Simulation summary

crystal	space group	experimental value	theory	high-frequency dielectric constant ε∞ (r2SCAN)
MgSiF6	P312, #149	-	r2SCAN	1.95
KClO4	P4_12_12, #92	-	r2SCAN	2.23
CaTaBO5	C2/c	-	r2SCAN	4.07
Rb2Sr(O2)2He	I-42d, #122	-	r2SCAN	2.60
Al2Si3O8F2	Cm, #8	-	r2SCAN	2.21
TlBiO2	P2_1/m, #11	-	r2SCAN	6.13
CaCl2	P4_2/nmc, #137	-	r2SCAN	2.96
ferruccite (NaBF4)	Cmcm, #63	-	r2SCAN	1.71
BeGeN2	Pna2_1, #33	-	r2SCAN	4.93
defect chalcopyrite CdAl2S4	I-4	-	r2SCAN	4.71
NaLaSe2	R-3m, #166	-	r2SCAN	5.37
CaAlSiH	P3m1	-	r2SCAN	12.22
K2PdC2	P-3m1, #164	-	r2SCAN	4.94
HfTiN2Cl2	P2_1/m, #11	-	r2SCAN	5.69
Li2BaSnS4	I-42m, #121	-	r2SCAN	4.57
NaLi2ScBr6	C2, #5	-	r2SCAN	3.26
KCuF4	I4/mcm, #140	-	r2SCAN	2.29
Rb4OBr2	I4/mmm, #139	-	r2SCAN	2.60
M'-type LuTaO4	-	electronic permittivity = 4.18 (M'-type fergusonite, P2/a, ceramic, 300 K, infrared reflectivity fit)	r2SCAN	4.40
Li2BeH4	P-42c	-	r2SCAN	2.04
double perovskite Sr2AlSbO6	-	-	r2SCAN	3.64
LiAlS2	R32, #155	-	r2SCAN	3.33
KCuPdSe5	P2_1/m, #11	-	r2SCAN	8.74
La2PCl3	Pn-3m	-	r2SCAN	6.73